First-principles data

mullite-type Bi₂Al₄O₉; HSE06; net spin moment 0.00 μB/atom
tetragonal Tl₂LuInTe₄ (I4̄2m); HSE06; V/N 34.5 A^3/atom
tetragonal ThFeCoAs₂ (P4/nmm); r2SCAN; V/N 16.6 A^3/atom
orthorhombic ZrIr (Pnma); PBE; net spin moment 0.00 μB/atom
rhombohedral MgCd₃(CO₃)₄ (R3̄); HSE06; calculated direct band gap 5.96 eV
tetragonal Mg₂NiRu₃Sb₂ (P4̄m2); a learned potential, on a structure that the potential relaxed and DFT didn't; V_MLIP (MLIP-relaxed geometry, not DFT-relaxed) 14.94 A^3/atom; MLIP formation energy (MLIP-relaxed structure, no DFT relaxation) -0.253 eV/atom; ML-potential decomposition energy (negative if stable, structure relaxed by the potential and not by DFT) 57 meV atom⁻¹
monoclinic Fe₃Br₅F₂ (P2/m); r2SCAN+U; ΔH_f -1.26 eV/atom
BaCaHgAs2 (C2/m); r2SCAN+rVV10; ΔH_f -0.97 eV/atom
rhombohedral AgAsF₆ (R3̄m); r2SCAN; V/N 12.6 A^3/atom
monoclinic EuSO₃ (P2₁/m); r2SCAN+U, with Eu²⁺ and U = 5 eV; lowest empty 4f level in r2SCAN+U 12.4 eV; uppermost filled 4f level position calculated with r2SCAN + Hubbard U 1.6 eV
rhombohedral TlSn₂IrS₆ (R3̄); HSE06; calculated direct band gap 2.55 eV
MgH2SO4F2 (C2/c); r2SCAN+rVV10; calculated direct band gap 7.12 eV
monoclinic NaB₃CN₂ (Pm), spin-unpolarized; r2SCAN; elastic shear modulus 70 GPa; elastic modulus 174 GPa
Li7Co2O7 (P-31m); r2SCAN; V/N 9.0 A^3/atom
tavorite-type Fe(SO₄)F (C2/c); r2SCAN+U; maximum on-site magnetic moment 4.04 Bohr magnetons; magnetization 0.00 T; lowest energy among non-FM spin configurations, referenced to FM -56 meV per magnetic atom [experimental value: ordered moment 4.32 μB (for Fe, 2 K, neutron powder diffraction)]
orthorhombic Sr₂AlH₄(BH₄)₂Cl (C222₁); r2SCAN; net spin moment 0.00 μB/atom